Calculated properties

1. InAlGa6As6Sb2 in Pm: DFT-r2SCAN density 5.221 g/cm³, mean distance to the nearest neighbour 2.478 Å, lattice constant a 7.147 Å, lattice constant b 4.130 Å, lattice constant c 13.71 Å, β of the conventional cell 100.0 °
2. BaO in P6_3/mmc, (10-10)-oriented surface, 3.9 Å slab: HSEsol theoretical band gap 2.87 eV [experiment: bulk BaO (Fm-3m): band gap = 3.95 eV]